First-principles data

Calculations on hexagonal Ti3Ga (space group #194) (on the lattice of Ti3Sn) with HSE12s yield a computed energy gap of 0.00 eV.

Calculations on orthorhombic AgCNS with HSE06 yield a computed energy gap of 3.55 eV. In the lab, AgCNS (C2/c) shows a band gap of 3.4 eV (powder, nanostructure, diffuse reflectance).

With vdW-DF2, we obtain for trigonal TiPtTe4 (space group #164) a computed energy gap of 0.00 eV.

With revPBE0, we obtain for MgCuP (space group P4/nmm) a computed energy gap of 1.35 eV.

Calculations on monoclinic BiIn2SbTe6 (space group #6) (+1.5% biaxial strain in the (001) plane) with TM yield a computed energy gap of 0.22 eV.

With DD-RSH-CAM, we obtain for GaAlN2 (space group Pmc21) (-2% biaxial strain in the (001) plane) a computed energy gap of 5.14 eV.

With DD-r2SCANH, we obtain for monoclinic AgGaP2Se6 (space group #5) a computed energy gap of 1.44 eV. Experimentally, AgGaP2Se6 (α, orthorhombic, Pbca) has a band gap of 2.6 eV.

Calculations on rutile RuO2 (+3% biaxial strain in the (110) plane, other dimensions held) with LDA yield a computed energy gap of 0.00 eV. Experiment gives unstrained RuO2 (rutile, P42/mnm) a band gap of 0 eV (metallic, no gap).

With LDA, we obtain for tetragonal SrYAl4 (space group #119) a computed energy gap of 0.00 eV.

With PBEsol, we obtain for orthorhombic B4P3Sb (space group #38) (+0.75% uniaxial strain along [100]) a computed energy gap of 0.43 eV.

Calculations on Sr2ZnO3 (space group Immm) with HSE06 yield a computed energy gap of 2.41 eV.

Calculations on orthorhombic SrCdCu4O6 (space group #25) (+3.6% biaxial strain in the (001) plane) with HSE06 yield a computed energy gap of 0.00 eV.

Calculations on BiTeH (space group P-1) with rVV10 yield a computed energy gap of 0.00 eV.

Calculations on Ta2RhAu (space group P4/mmm) with HSE06 yield a computed energy gap of 0.00 eV.

Calculations on WC-type HfS (space group P-6m2) (+2.4% biaxial strain in the (11-20) plane, other dimensions held) with MS2 yield a computed energy gap of 0.00 eV.

With HISS, we obtain for InGa3Sb4 (space group R3m) a computed energy gap of 0.62 eV. In experiments on Ga0.75In0.25Sb (alloy, F-43m), the band gap is 0.5 eV (polycrystal, 300 K, electrical and optical).

With HSE06, we obtain for hexagonal Zr4N2SbS (space group #187) a computed energy gap of 0.00 eV.

Calculations on trigonal Cd2ZnTe3 (space group #156) (-0.5% biaxial strain in the (0001) plane) with AM05 yield a computed energy gap of 0.69 eV.

With GW (G0W0 from r2SCAN), we obtain for rhombohedral ordered Mg2Ge0.5Sn0.5 (space group #166) a computed energy gap of 0.39 eV.

With vdW-DF2, we obtain for Cu2SnBr6 (space group R-3) (at 8 GPa) a computed energy gap of 0.00 eV.

With HSE06, we obtain for rhombohedral BaLa2SnO6 (space group #146) a computed energy gap of 4.78 eV.

Calculations on rhombohedral Zn2Ga2O5 (space group #160) (+3% biaxial strain in the (10-10) plane, other dimensions held) with r2SCAN+D4 yield a computed energy gap of 1.46 eV.

With HSEsol, we obtain for rhombohedral TiN (space group #160) a computed energy gap of 0.00 eV. In the lab, TiN (phase not stated) shows a band gap of 0 eV (metallic, no gap).

With HSE06, we obtain for tetragonal ordered CdS0.2Se0.4Te0.4 (space group #107) a computed energy gap of 0.00 eV.

Calculations on tetragonal ordered AlP0.5As0.25Sb0.25 (space group #121) with r2SCAN+rVV10 yield a computed energy gap of 1.20 eV.

Calculations on rhombohedral Sr3CuAg2As3 (space group #155) with HSE06 yield a computed energy gap of 0.00 eV.

Calculations on SrYNO (space group P4/mmm) (on the lattice of CaYNO) with BLYP yield a computed energy gap of 0.34 eV.

With PBEsol, we obtain for orthorhombic Zr2Fe2Al (space group #71) a computed energy gap of 0.00 eV.

With r2SCAN+SOC, we obtain for tetragonal ScPt2Ni (space group #123) a computed energy gap of 0.00 eV.

With HSE06, we obtain for hexagonal Y3Au2CuAl3 (space group #189) a computed energy gap of 0.00 eV.

With HSE06, we obtain for trigonal Al4N3P (space group #156) a computed energy gap of 0.00 eV.

With PBEsol, we obtain for BaHBrCl (space group Pm) (+0.5% biaxial strain in the (001) plane) a computed energy gap of 5.02 eV.